DFT results

Task: estimate the r2SCAN result for Co4 La1 Ni3 O12 in Im-3, no. 204.
Answer: magnetization M 0.54 Bohr magnetons per atom

Task: estimate the r2SCAN result for MnPtCoPd in P4mm (on the lattice of MnFeCoPd).
Answer: magnetization M 1.66 Bohr magnetons per atom

Q: What does r2SCAN give for Bi1 Fe2 O6 Sc1 in P4/mmm, no. 123?
A: The magnetization M is 0.63 Bohr magnetons per atom.

Task: estimate the r2SCAN result for Sr2ScReO6 in Fm-3m (+1.5% biaxial strain in the (001) plane) (remark: doubtful).
Answer: magnetization M 0.20 Bohr magnetons per atom

Q: What does LDA give for Ba2 O6 Ru1 Ta1 in Fm-3m, no. 225?
A: The magnetization M is 0.10 Bohr magnetons per atom.

Task: estimate the r2SCAN result for trirutile Li2CrF6 in P42/mnm.
Answer: magnetization M 0.22 Bohr magnetons per atom

Task: estimate the PBEsol result for tetragonal rutile vanadium(IV) oxide (-1% biaxial strain parallel to (001)).
Answer: magnetization M 0.33 Bohr magnetons per atom

Q: What does PBEsol give for Li2TiMoO4 in P-6m2 (remark: doubtful)?
A: The magnetization M is 0.07 Bohr magnetons per atom.

Q: What does PBEsol give for Mo1 Nb1 Se8 V2 in Pmmm, no. 47 (remark: doubtful)?
A: The magnetization M is 0.10 Bohr magnetons per atom.

Q: What does r2SCAN give for O6 Ru1 Sn1 Sr2 in I4/m, no. 87 (at 5 GPa)?
A: The magnetization M is 0.20 Bohr magnetons per atom.

Task: estimate the PBE+U result for Mn1 Nb1 O6 Pb2 in P2_1/m, no. 11.
Answer: magnetization M 0.40 Bohr magnetons per atom

Task: estimate the PBEsol result for Pt1 Te4 V1 in P2/m, no. 10 (at 6 GPa).
Answer: magnetization M 0.26 Bohr magnetons per atom

Task: estimate the r2SCAN result for Al2 Fe1 Ru1 in P4/mmm, no. 123 (at 6 GPa) (remark: doubtful).
Answer: magnetization M 0.44 Bohr magnetons per atom

Task: estimate the LDA result for Pd1 Re1 Se4 in P3m1, no. 156 (at 1.5 GPa).
Answer: magnetization M 0.15 Bohr magnetons per atom

Task: estimate the PBE+U result for Ga1 Gd3 Sb3 in Cmce, no. 64.
Answer: magnetization M 3.13 Bohr magnetons per atom

Task: estimate the LDA result for S3 Se1 V1 W1 in P3m1, no. 156 ([11-20] axis strained uniaxially by +2%).
Answer: magnetization M 0.11 Bohr magnetons per atom

Q: What does PBE+U give for Ba1 Co3 Ir4 O12 in Im-3, no. 204?
A: The magnetization M is 0.26 Bohr magnetons per atom.

Q: What does r2SCAN give for Mn2 Sn3 Sr2 Zn1 in I4mm, no. 107?
A: The magnetization M is 0.86 Bohr magnetons per atom.

Q: What does rVV10 give for Fe2 Mn1 Pd1 in P3m1, no. 156 (+2% biaxial (0001) strain at constant perpendicular cell length) (remark: not the ground state; doubtful)?
A: The magnetization M is 0.64 Bohr magnetons per atom.

Task: estimate the LAK result for Ni3 Pd1 in Cmmm, no. 65.
Answer: magnetization M 0.70 Bohr magnetons per atom
In the lab, Ni0.75Pd0.25 (alloy, Fm-3m) shows a saturation moment per atom of 0.59 μB.

Q: What does LDA give for Se1 Te1 V1 in P-6m2, no. 187 (-1.2% biaxial strain parallel to (0001))?
A: The magnetization M is 0.23 Bohr magnetons per atom.

Q: What does revTPSS give for Ir3VO8 in Cmmm?
A: The magnetization M is 0.05 Bohr magnetons per atom.

Task: estimate the PBE+U result for F4 Mn1 Ni1 in Cmmm, no. 65 (under uniaxial strain of -2.4% in the [100] direction, other dimensions fixed).
Answer: magnetization M 0.50 Bohr magnetons per atom

Q: What does vdW-DF2 give for Al1 F5 Fe1 in Immm, no. 71 ([010] axis strained uniaxially by +1.5%)?
A: The magnetization M is 0.57 Bohr magnetons per atom.

Q: What does PBE+U give for Co2 Mn1 Ni3 O8 in R-3m, no. 166?
A: The magnetization M is 0.07 Bohr magnetons per atom.

Q: What does PBE give for Hf2 S6 Ti1 in Immm, no. 71?
A: The magnetization M is 0.03 Bohr magnetons per atom.

Q: What does PBEsol give for O8 Pb1 V3 in Cmmm, no. 65?
A: The magnetization M is 0.18 Bohr magnetons per atom.

Task: estimate the PBEsol result for Mn1 Mo1 S3 in P2_1/m, no. 11 (remark: not the ground state).
Answer: magnetization M 0.37 Bohr magnetons per atom

Task: estimate the PBEsol result for manganese monoarsenide in P6_3/mmc, no. 194 (from an initial WZ structure) (remark: not the ground state).
Answer: magnetization M 1.57 Bohr magnetons per atom
As measured, it has a saturation moment per atom of 1.7 μB (hexagonal NiAs-type, single crystal, 0 K, magnetization).

Task: estimate the PBE result for Sc2Mn2N3Cl3 in P-6m2.
Answer: magnetization M 0.67 Bohr magnetons per atom

Task: estimate the LDA result for manganese monotelluride in P6_3/mmc, no. 194 (at 1 GPa).
Answer: magnetization M 0.00 Bohr magnetons per atom

Q: What does PBEsol give for copper dioxide in Fd-3m, no. 227?
A: The magnetization M is 0.32 Bohr magnetons per atom.